First-principles data

Experiment gives unstrained RuO2 (P42/mnm) a volume of 10.46 Å³/atom (diffraction). We ran PET-OMat-S (machine-learned potential) on rutile-type ruthenium dioxide ((001) in-plane biaxial strain of -2.25%) and found that its volume per atom is 10 A^3/atom. We ran DFT (LDA) on CsRb₂TlCl₆ (R3, #146) and found that its volume per atom is 34 A^3/atom. When Pb₃S₂BrCl (Cm, #8) is calculated with rSCAN, the volume per atom is 32 A^3/atom. When CaInI₃ (Cmcm, #63) is calculated with DFT-r2SCAN, the volume per atom is 40 A^3/atom. We ran DFT-HSE06 on In5N2P2Sb (R3m) and found that its volume per atom is 23 A^3/atom. We ran DFT-PBEsol on TiPd₅Sb (P4/mmm, #123) and found that its volume per atom is 16 A^3/atom. When TiRuCu₂ (P4/mmm, #123) is calculated with LAK, the volume per atom is 14 A^3/atom. When Re3Al2Si4 (C2) is calculated with DFT-PBEsol, the volume per atom is 13 A^3/atom. When InGaNAs (Pmc21) is calculated with PET-OMat-S (machine-learned potential), the volume per atom is 19 A^3/atom. When BaLaCuO4 (I4mm) is calculated with DFT-HSE06 (remark: doubtful: it relaxed to a cell whose proportions differ from the given one's by over 8%), the volume per atom is 14 A^3/atom. We ran r²SCAN0 on ordered In₀.₈Al₀.₂Sb (I4̄, #82) and found that its volume per atom is 33 A^3/atom. We ran DFT-PBEsol on MgAg2GeTe4 (I-42m) and found that its volume per atom is 31 A^3/atom. When CdTl₄P₄S (R3m, #160) is calculated with optB86b-vdW, the volume per atom is 28 A^3/atom. When ordered Sc₀.₅Al₀.₅N (P4̄m2, #115) ((001) in-plane biaxial strain of -2%) is calculated with PET-OMat-S+D3(BJ) (machine-learned potential), the volume per atom is 12 A^3/atom. When In2PbI4 (C2/m) is calculated with DFT-PBEsol, the volume per atom is 44 A^3/atom. When ZrCo₂P₂ (P3̄m1, #164) (under 4.5 GPa) is calculated with DFT-PBEsol, the volume per atom is 13 A^3/atom. When GaAl₂PAs₂ (P3m1, #156) (under 4 GPa) is calculated with GFN1-xTB (tight binding), the volume per atom is 21 A^3/atom. We ran DFT-r2SCAN on MgCd3Se2Te2 (P3m1) (at 8 GPa) and found that its volume per atom is 28 A^3/atom. We ran DFT-PBEsol on CaPd₂As₂P₂ (Immm, #71) and found that its volume per atom is 20 A^3/atom. When ordered Mo₂Sn₀.₅Ge₀.₅C (P6̄m2, #187) is calculated with DFT (LDA), the volume per atom is 14 A^3/atom. We ran DFT-HSE06 on ScAlPAs (Cc, #9) and found that its volume per atom is 24 A^3/atom. We ran BEEF-vdW on TaNbV₃Al (R3m, #160) and found that its volume per atom is 15 A^3/atom. We ran MACE-MPA-0 (machine-learned potential) on MgZrIrCo (F-43m) (-1.5% biaxial strain in the (110) plane) and found that its volume per atom is 16 A^3/atom. We ran DFT-HSE06 on Hf3Si2 (P4/mbm) (-1% biaxial strain in the (110) plane) and found that its volume per atom is 18 A^3/atom.